r2SCAN+D3(BJ)-ATM run on CuMo2Al3 (P4/mmm), under biaxial strain of +2% in the (001) plane finished: volume = 15 Å^3/atom
PET-OMAD-S (machine-learned potential) run on Al8GaSi (P1) (remark: doubtful) finished: volume = 16 Å^3/atom
DFT-r2SCAN run on Ag6SrAs2 (P4/mmm), under 12 GPa finished: N(E) within ~0.2 eV of E_F = 0.324 states/eV per atom
DFT-r2SCAN run on Ni4Ti3 (R-3) finished: volume = 13 Å^3/atom [lab value: volume 13.23 Å³/atom (diffraction)]
PET-MAD-S 1.6 (machine-learned potential) run on Ba2Ag4CuGe3 (P-4m2) finished: wavenumber of the lowest-lying optical phonon at the Brillouin zone centre (negative if imaginary) = 27.50 cm^-1
PBE0@PBE run on AlB5N6 (P3m1) finished: calculated lowest direct bandgap = 6.804 eV
HSE06+D3 run on HP1-SiS2 (P21/c), -2.4% uniaxial strain along [001] finished: maximum first-shell bond length around silicon = 2.132 Å, avg. transverse strain ε_T = 0.691 %
DFT-PBEsol run on PtMnYP2 (I-4m2) finished: N(E) within ~0.2 eV of E_F = 0.505 states/eV per atom
HSE06+D3(BJ) run on C2N2Se (Pbca) finished: electron effective mass m* = 1.49 mₑ
DFT-PBEsol run on CoPbNaH6 (F-43m) finished: Voigt–Reuss–Hill shear modulus = 13.88 GPa, Hill-averaged Young's modulus = 37.70 GPa, stiffness matrix element C11 = 72.83 GPa, stiffness matrix element C12 = 29.75 GPa, stiffness matrix element C44 = 10.27 GPa
DFT (LDA) run on ordered CaHf0.5Ti0.5O3 (P4/mbm) (remark: doubtful: it includes the strain energy of another functional's geometry) finished: total-energy difference E − E(ordered I4/m) = 5.583 meV/atom
DFT-r2SCAN run on Zn5Ag (Cmmm), +2.4% biaxial strain parallel to (001), zero out-of-plane strain finished: N(E) within ~0.2 eV of E_F = 0.284 states/eV per atom, half-trace of the in-plane stress tensor (compression negative) = 4.310 GPa
r2SCAN+D3(BJ) run on Zr2TaSe4Te2 (P3m1) finished: N(E) within ~0.2 eV of E_F = 0.510 states/eV per atom
DFT-PBEsol run on Hg5SeTe4 (I-4m2), +5.4% shear strain between [001] and [110] finished: E_strain = 5.995 meV/atom, shear stress τ = 1.068 GPa
DFT-r2SCAN run on C (carbon) (C2/m), uniaxial strain ∥ [100]: -0.5% finished: calculated band-gap energy = 3.7 eV [lab value: unstrained C (diamond, Fd-3m): band gap 5.4 eV (300 K)]
MACE-MPA-0 (machine-learned potential) run on CoPtIr2Si4 (Pm) (remark: without LO-TO splitting) finished: ω_max(Γ) = 425 cm^-1
DFT-HSE06 run on NbMnAl (P63/mmc), spins alternating (11-20) planes finished: calculated band-gap energy = 0.0 eV
PET-MAD-S 1.6 (machine-learned potential) run on ordered Mg0.2Zn0.8S0.6Se0.4 (I-4m2) finished: wavenumber of the lowest-lying optical phonon at the Brillouin zone centre (negative if imaginary) = 53.30 cm^-1
DFT-PBEsol run on Ir2RuTiSi5 (P3m1) finished: R at 589 nm = 44.78 %, 589 nm refractive index = 2.948, extinction coefficient k at 589 nm = 2.402, 193 nm refractive index = 2.235, extinction coefficient k at 193 nm = 2.520
WC run on SnPt6Co (P4/mmm) finished: magnetic moment = 0.4 Bohr magnetons per atom
DFT-r2SCAN run on AgCo8 (I4/mmm) finished: calculated band-gap energy = 0.0 eV
DFT-r2SCAN run on ordered Si0.2Ge0.8 (R-3m), under biaxial strain of +2% in the (11-20) plane finished: E_strain = 8.902 meV/atom, half-trace of the in-plane stress tensor (compression negative) = 3.361 GPa
PBEsol+DMFT run on CoFeSi (Pnma), under biaxial strain of -1.2% in the (010) plane finished: largest long-lived d-shell local moment in the paramagnetic state = 0.617 μB, highest instantaneous on-site magnetic moment of the d electrons = 1.791 μB, quasiparticle mass enhancement 1/Z = 1.642
WC run on InGaFe (Pmmm), FM finished: N(E) within ~0.4 eV of E_F = 0.742 states/eV per atom, spin polarisation near the Fermi level = -27.18 %, largest local magnetic moment (spin contribution) = 0.820 μB